Task: estimate the optB86b-vdW result for FeAl2O4 (space group Fd-3m).
Answer: volume 9.7 Å³ per atom
As measured, it has a volume of 9.69 Å³/atom (diffraction).

Q: What does vdW-DF3-opt2 give for C15 CePt2 (remark: in its own antiferromagnetic order)?
A: The net magnetic moment is 0.00 μB per atom.

Q: What does r2SCANh give for orthorhombic LuCoC2 (space group Amm2)?
A: The lattice constant a is 3.423 Å, the lattice constant b is 4.426 Å and the lattice constant c is 5.929 Å.
Experiment gives it a = 3.421, b = 4.488, c = 5.989 Å (295 K, powder X-ray diffraction, on the paper's own axes).

Task: estimate the r2SCAN meta-GGA result for Ba3GeS5 (space group Pnma).
Answer: lattice constant a 12.107 Å, lattice constant b 9.595 Å and lattice constant c 8.673 Å
When it is measured, a = 12.053, b = 9.55, c = 8.598 Å (296 K, diffraction, on the paper's own axes).